First-principles data

Task: estimate the r2SCAN result for FeNbPdPt (I-4m2, #119).
Answer: ρ_calc 12.55 g/cm3, avg. NN distance r_NN 2.734 Å, lattice parameter a 3.866 Å, c-axis length 7.975 Å and mean distance d_avg of the 12 nearest atoms from the Nb site 2.762 Å

Task: estimate the r2SCAN result for MgZn3S2Se2 (R3m).
Answer: ρ_calc 5.136 g/cm3, avg. NN distance r_NN 2.588 Å, lattice parameter a 3.700 Å, c-axis length 36.21 Å and mean distance d_avg of the 6 nearest atoms from the Zn site 2.603 Å

Q: What does r2SCAN give for NbO8VY2 (I-4, #82)?
A: The ρ_calc is 5.122 g/cm3, the avg. NN distance r_NN is 1.886 Å, the lattice parameter a is 5.130 Å, the c-axis length is 11.08 Å, the mean interatomic distance between niobium and its 4 nearest neighbouring atoms is 1.867 Å and the mean interatomic distance between vanadium and its 4 nearest neighbouring atoms is 1.733 Å.

Q: What does r2SCAN give for Mo2Ru (I4/mmm, #139)?
A: The ρ_calc is 10.67 g/cm3, the avg. NN distance r_NN is 2.672 Å, the lattice parameter a is 3.138 Å, the c-axis length is 9.261 Å and the mean distance d_avg of the 14 nearest atoms from the Mo site is 2.878 Å.

Task: estimate the PBEsol result for InSe2Y (R-3m, #166).
Answer: ρ_calc 5.529 g/cm3, avg. NN distance r_NN 2.938 Å, lattice parameter a 4.062 Å, c-axis length 22.80 Å and mean distance d_avg of the 6 nearest atoms from the Y site 2.849 Å

Q: What does r2SCAN give for GeHf2SiTi2 (P4mm, #99)?
A: The ρ_calc is 8.813 g/cm3, the avg. NN distance r_NN is 2.701 Å, the lattice parameter a is 3.779 Å, the c-axis length is 7.301 Å and the mean distance d_avg of the 5 nearest atoms from the Hf site is 2.769 Å.

Task: estimate the r2SCAN result for AgAsNa2Se4 (I-4, #82).
Answer: ρ_calc 4.260 g/cm3, avg. NN distance r_NN 2.554 Å, lattice parameter a 7.460 Å, c-axis length 7.630 Å and average distance from the Se site to its first coordination shell 2.340 Å

Task: estimate the PBEsol result for Mn6Mo2Pt3W (C2/m, #12).
Answer: ρ_calc 13.86 g/cm3, avg. NN distance r_NN 2.605 Å, lattice parameter a 8.945 Å, lattice constant b 5.367 Å, c-axis length 6.451 Å and ∠(a, c) of the conventional cell 93.17 deg

Task: estimate the PBEsol result for S2Sc2Se (Fdd2, #43).
Answer: ρ_calc 3.623 g/cm3, avg. NN distance r_NN 2.557 Å, lattice parameter a 10.29 Å, lattice constant b 22.21 Å, c-axis length 7.477 Å and mean interatomic distance between sulfur and its 4 nearest neighbouring atoms 2.567 Å

Task: estimate the r2SCAN result for AlAu2GaSe4 (I-42m, #121).
Answer: ρ_calc 6.848 g/cm3, avg. NN distance r_NN 2.473 Å, lattice parameter a 5.641 Å, c-axis length 12.29 Å and mean distance d_avg of the 4 nearest atoms from the Au site 2.601 Å

Task: estimate the HSE06 result for Ba3As2P4N8O6 (P-1).
Answer: ρ_calc 4.689 g/cm3, avg. NN distance r_NN 1.751 Å, lattice parameter a 6.429 Å, lattice constant b 7.482 Å, c-axis length 7.521 Å and mean interatomic distance between phosphorus and its 4 nearest neighbouring atoms 1.613 Å

Task: estimate the r2SCAN result for titanite-type CaO5Si2.
Answer: ρ_calc 3.644 g/cm3, avg. NN distance r_NN 1.730 Å, lattice parameter a 6.355 Å, lattice constant b 8.393 Å, c-axis length 6.561 Å and ∠(a, c) of the conventional cell 113.3 deg
In experiments on it, a = 6.342 Å (single crystal, single-crystal X-ray diffraction at room pressure, on the paper's own axes).

Q: What does r2SCAN give for Bi2Mg2Sr (P-3m1, #164)?
A: The ρ_calc is 5.751 g/cm3, the avg. NN distance r_NN is 3.038 Å, the lattice parameter a is 4.810 Å, the c-axis length is 7.987 Å and the mean distance d_avg of the 4 nearest atoms from the Bi site is 2.942 Å.

Task: estimate the r2SCAN result for GaIn3O8Zn2 (R-3m, #166).
Answer: ρ_calc 6.593 g/cm3, avg. NN distance r_NN 2.040 Å, lattice parameter a 6.239 Å, c-axis length 15.08 Å and mean distance d_avg of the 4 nearest atoms from the Zn site 2.020 Å

Task: estimate the r2SCAN+D3(BJ) result for Mo2S8TaW (P3m1, #156).
Answer: ρ_calc 6.155 g/cm3, avg. NN distance r_NN 2.417 Å, lattice parameter a 3.208 Å, c-axis length 24.61 Å and mean distance d_avg of the 6 nearest atoms from the Mo site 2.409 Å

Q: What does r2SCAN give for cubic BaMoO3 (uniaxial strain ε = +0.5% along [001])?
A: The ρ_calc is 7.080 g/cm3, the avg. NN distance r_NN is 2.185 Å, the smallest first-neighbour distance of barium is 2.851 Å, the distance from barium to the furthest atom in its first coordination sphere is 2.860 Å and the avg. transverse strain ε_T is -0.179 %.
Measurements on unstrained BaMoO3 (cubic perovskite, Pm-3m) find a density of 7.08 g/cm³ (theoretical density).

Task: estimate the r2SCAN+rVV10 result for MgO4Sn3 (Amm2, #38).
Answer: ρ_calc 5.398 g/cm3, avg. NN distance r_NN 2.090 Å, lattice parameter a 3.830 Å, lattice constant b 7.488 Å, c-axis length 9.535 Å and mean distance d_avg of the 4 nearest atoms from the Mg site 1.998 Å

Task: estimate the r2SCAN result for HfMnRuTi (P4mm, #99).
Answer: ρ_calc 10.45 g/cm3, avg. NN distance r_NN 2.674 Å, lattice parameter a 3.115 Å, c-axis length 6.261 Å and mean distance d_avg of the 14 nearest atoms from the Ru site 2.889 Å

Q: What does r2SCAN give for baddeleyite-type HfO2?
A: The ρ_calc is 10.10 g/cm3, the avg. NN distance r_NN is 2.074 Å, the lattice parameter a is 5.114 Å, the lattice constant b is 5.181 Å, the c-axis length is 5.295 Å and the ∠(a, c) of the conventional cell is 99.47 deg.
In experiments on it, the density is 10.108 g/cm³ (monoclinic, baddeleyite type, 298 K, X-ray density) and a = 5.116, b = 5.172, c = 5.295 Å (on the paper's own axes).

Task: estimate the r2SCAN result for AlMo3Ni3Ti5 (Cmm2, #35).
Answer: ρ_calc 7.015 g/cm3, avg. NN distance r_NN 2.619 Å, lattice parameter a 4.356 Å, lattice constant b 13.09 Å, c-axis length 6.063 Å and mean interatomic distance between titanium and its 14 nearest neighbouring atoms 2.833 Å

Q: What does r2SCAN give for AuGa2V (P4/mmm, #123)?
A: The ρ_calc is 10.58 g/cm3, the avg. NN distance r_NN is 2.692 Å, the lattice parameter a is 2.738 Å, the c-axis length is 8.110 Å and the mean distance d_avg of the 12 nearest atoms from the Au site is 2.869 Å.

Q: What does r2SCAN give for Co4FeMn3 (Im-3m, #229)?
A: The ρ_calc is 8.265 g/cm3, the avg. NN distance r_NN is 2.460 Å, the lattice parameter a is 5.681 Å, the mean interatomic distance between iron and its 8 nearest neighbouring atoms is 2.460 Å and the mean interatomic distance between manganese and its 8 nearest neighbouring atoms is 2.460 Å.

Q: What does r2SCAN give for Ag3CuIn2 (P2/m, #10)?
A: The ρ_calc is 9.523 g/cm3, the avg. NN distance r_NN is 2.827 Å, the lattice parameter a is 4.290 Å, the lattice constant b is 3.972 Å, the c-axis length is 6.664 Å and the ∠(a, c) of the conventional cell is 108.7 deg.

Task: estimate the r2SCAN result for Ag2Ga2PdPt3 (I4mm, #107).
Answer: ρ_calc 14.16 g/cm3, avg. NN distance r_NN 2.663 Å, lattice parameter a 4.106 Å, c-axis length 14.56 Å, mean interatomic distance between platinum and its 13 nearest neighbouring atoms 2.831 Å and mean interatomic distance between palladium and its 13 nearest neighbouring atoms 2.827 Å

Q: What does r2SCAN give for Ag2Al3LiO6 (C2/m, #12)?
A: The ρ_calc is 5.203 g/cm3, the avg. NN distance r_NN is 1.934 Å, the lattice parameter a is 4.974 Å, the lattice constant b is 8.616 Å, the c-axis length is 6.180 Å and the ∠(a, c) of the conventional cell is 105.6 deg.

Task: estimate the r2SCAN result for C2NbW (Pmm2, #25).
Answer: ρ_calc 11.38 g/cm3, avg. NN distance r_NN 2.209 Å, lattice parameter a 2.852 Å, lattice constant b 2.977 Å, c-axis length 5.170 Å and mean distance d_avg of the 6 nearest atoms from the Nb site 2.264 Å

Task: estimate the r2SCAN result for F6NaRh (R-3, #148).
Answer: ρ_calc 3.546 g/cm3, avg. NN distance r_NN 1.919 Å and mean distance d_avg of the 6 nearest atoms from the Rh site 1.867 Å

Task: estimate the PBEsol result for Ag3Al2Cu (Pm, #6).
Answer: ρ_calc 8.033 g/cm3, avg. NN distance r_NN 2.661 Å, lattice parameter a 4.135 Å, lattice constant b 3.595 Å, c-axis length 6.445 Å and ∠(a, c) of the conventional cell 107.9 deg

Task: estimate the r2SCAN result for GaInS3 (P6_3/mmc, #194).
Answer: ρ_calc 4.406 g/cm3, avg. NN distance r_NN 2.458 Å, lattice parameter a 3.965 Å, c-axis length 15.54 Å and average distance from the S site to its first coordination shell 2.536 Å

Task: estimate the r2SCAN+D3(BJ) result for GeH (R-3m, #166).
Answer: ρ_calc 3.729 g/cm3, avg. NN distance r_NN 1.531 Å, lattice parameter a 4.025 Å and average distance from the Ge site to its first coordination shell 1.531 Å

Task: estimate the PBEsol result for La2NiPtZn (Cm).
Answer: ρ_calc 9.489 g/cm3, avg. NN distance r_NN 2.724 Å, mean interatomic distance between nickel and its 10 nearest neighbouring atoms 2.896 Å and mean interatomic distance between platinum and its 10 nearest neighbouring atoms 2.913 Å

Q: What does r2SCAN give for AsNi6Si (P4/mmm, #123)?
A: The ρ_calc is 8.758 g/cm3, the avg. NN distance r_NN is 2.453 Å, the lattice parameter a is 3.504 Å, the c-axis length is 7.029 Å and the mean distance d_avg of the 12 nearest atoms from the As site is 2.505 Å.